hexagonal Ru3Si2Y (space group P6/mmm) by r²SCAN → cell volume per atom 16 A^3/atom
6H-perovskite Ba3Ir2MgO9 by r²SCAN → cell volume per atom 14 A^3/atom
cubic AgAuCd2 (space group Fm-3m) by r²SCAN → cell volume per atom 19 A^3/atom; vs experiment: volume 18.35 Å³/atom (diffraction)
triclinic F48Mn23Sr (space group P1) by r²SCAN+U → cell volume per atom 13 A^3/atom
orthorhombic Ge2NiRh (space group Pmc2_1) by r²SCAN → cell volume per atom 14 A^3/atom
BiSiTe3 (space group P-31m) by r²SCAN+rVV10 → cell volume per atom 34 A^3/atom
cubic dimanganese trioxide (space group Ia-3) by r²SCAN → cell volume per atom 10 A^3/atom; vs experiment: volume 10.45 Å³/atom (diffraction)
orthorhombic Bi3GaS6 (space group Cmc2_1) by r²SCAN → cell volume per atom 25 A^3/atom
YTi7Si8O28 (space group P1) by r²SCAN+U → cell volume per atom 11 A^3/atom
tetragonal AlAu3Cu4 (space group P4/mmm) by r²SCAN → cell volume per atom 14 A^3/atom
tetragonal Al8Fe4Th (space group I4/mmm) by r²SCAN → cell volume per atom 15 A^3/atom
HoVO3 (space group Pnma) by r²SCAN+rVV10 → cell volume per atom 11 A^3/atom; vs experiment: volume 11.35 Å³/atom (diffraction)
hexagonal Bi2TeZr3 (space group P6_3/mmc) by r²SCAN+rVV10 → cell volume per atom 26 A^3/atom
tetragonal BeCu3 (space group P4/mmm) by r²SCAN → cell volume per atom 10 A^3/atom
monoclinic cobalt(II) pyrophosphate (space group C2/m) by r²SCAN → cell volume per atom 11 A^3/atom; vs experiment: volume 11.36 Å³/atom (298 K, diffraction)
Ra2As2O7 (space group P-1) by r²SCAN → cell volume per atom 18 A^3/atom